First-principles data

- BaAuCuZn (No. 160): DFT (PBEsol) (remark: without LO-TO splitting) highest zone-center phonon 190 cm⁻¹
- MgCuAl (No. 74): DFT (r2SCAN) density of states within about 0.2 eV of the Fermi level 0.209 states/eV per atom
- LuTaS4 (No. 13): DFT (r2SCAN) electron effective mass 1.20 electron masses
- PdNi2Ga (No. 123), at the lattice parameters of PdNi2Al: HSE03 calculated band gap 0.00 eV
- MgB2GeO6 (No. 148): HISS calculated band gap 7.65 eV
- Ta3NbAsN3 (No. 8): MS1 density of states within about 0.2 eV of the Fermi level 0.068 states/eV per atom
- Co3PtSi8 (No. 221): AM05 (remark: doubtful) energy of mixing from CoSi2 and PtSi2 in the Fm-3m structure 4.741 meV/atom
- Ga3NPSb (No. 156): DFT (PBEsol) density of states within about 0.2 eV of the Fermi level 0.178 states/eV per atom, shear modulus (Hill average) 32.20 GPa, Young's modulus (Hill average) 84.63 GPa, elastic constant C11 115.3 GPa, elastic constant C12 55.54 GPa, elastic constant C13 47.22 GPa
- TaMo2N3 (No. 155): PET-MAD-S 1.6 (machine-learned potential) volume 10.3 Å³ per atom
- SnGe6S3Te4 (Cm): SCAN+rVV10 (remark: doubtful: it includes the strain energy of another functional's geometry) formation energy -0.12 eV per atom
- CsRbLiInH6 (No. 156): WC calculated band gap 1.45 eV
- Ti5Ga (No. 65), under uniaxial strain of +3% in the [001] direction: WC density of states within about 0.2 eV of the Fermi level 1.344 states/eV per atom
- TiAsTe (No. 12): DFT (LDA) volume 19.3 Å³ per atom; vs expt.: TiAsTe (Immm): volume = 20.00 Å³/atom (153 K, diffraction)
- HgCd4SeTe4 (No. 160), +0.75% equibiaxial strain in (0001): DFT (LDA) energy relative to the unstrained cell 0.893 meV/atom, mean in-plane stress, positive in tension 0.587 GPa
- Zn5S2Te3 (No. 44): DFT (PBEsol) (remark: without LO-TO splitting) highest zone-center phonon 300 cm⁻¹
- Ag3VTe4 (P-43m), +1% biaxial strain in the (110) plane: DFT (r2SCAN) volume 33.2 Å³ per atom
- Ag2Al2Se3Te (No. 5): hybrid DFT (HSE06) calculated band gap 2.17 eV
- SrRu2O6 (No. 162), -0.8% equibiaxial strain in (10-10): PET-MAD-S 1.6 (machine-learned potential) lowest optical phonon at the zone centre (negative if imaginary) 110.3 cm⁻¹
- Sn2Ge2SSe3 (No. 160): hybrid DFT (HSE06) calculated smallest direct gap 0.489 eV
- C15b Laves phase MgCu4Sn, +1% equibiaxial strain in (001): PET-OMAD-S (machine-learned potential) energy relative to the unstrained cell 1.355 meV/atom, mean in-plane stress, positive in tension 1.531 GPa
- Ti2W4CN5 (No. 156): hybrid DFT (HSE06) calculated band gap 0.00 eV
- RbNaMg2Sb2 (No. 99): SG4 (remark: without LO-TO splitting) highest zone-center phonon 270 cm⁻¹
- LaRh2In3 (No. 191): PET-OMat-S (machine-learned potential) volume 22.1 Å³ per atom
- LuAlO3 (P21/m): DFT (PBEsol) volume 12.9 Å³ per atom
- MgAg2SiS4 (No. 121), at the lattice parameters of MgAg2GeS4: r2SCAN+D3(BJ) calculated band gap 1.93 eV
- Ba2ScAsS6 (Fm-3m): DFT (PBEsol) volume 23.0 Å³ per atom
- Au10InSn (No. 12): hybrid DFT (HSE06) volume 18.3 Å³ per atom
- Rb4I3BrF4 (Amm2), +1.5% uniaxial strain along [001]: DFT (PBEsol) lowest optical phonon at the zone centre (negative if imaginary) 29.24 cm⁻¹, mean electronic relative permittivity 3.033, long-wavelength refractive index (mean over directions) 1.742
- YGa3N4 (No. 121): r2SCAN+rVV10 calculated band gap 2.09 eV
- Mg5S3SeTe (No. 44): DFT (r2SCAN) volume 25.3 Å³ per atom
- SnPt2S2Se4 (No. 8): rVV10 volume 22.6 Å³ per atom
- Rh2LiSi2 (No. 127): DFT (LDA) calculated band gap 0.00 eV